Calculated properties

HSE06 run on Ag₂GeTe₃ [#36] finished: cell volume per atom = 31.6 Å³/atom
r2SCAN+D3(BJ) run on SnSr₂O₄ [#64] finished: cell volume per atom = 14.7 Å³/atom
MACE-MPA-0+D3(BJ) (machine-learned potential) run on RbHgBiBr6 [P312] finished: cell volume per atom = 37.9 Å³/atom
PBEsol run on GaCu₂Ni₃ [#164] finished: cell volume per atom = 11.1 Å³/atom
PBEsol run on La3V2N6 [I4/mmm] finished: cell volume per atom = 13.5 Å³/atom; vs experimental value: volume = 14.01 Å³/atom (diffraction)
PET-OMat-S (machine-learned potential) run on Sn₂CoCe₄La₂ [#38] (remark: doubtful: it relaxed to a cell whose proportions differ from the given one's by over 8%) finished: cell volume per atom = 28.4 Å³/atom
PBEsol+D3 run on Ca₃SiO [#74] finished: cell volume per atom = 19.9 Å³/atom; vs experimental value: Ca3SiO (Pnma): volume = 20.98 Å³/atom (diffraction)
HSE06 run on GaZr₂N [#166] finished: cell volume per atom = 15.9 Å³/atom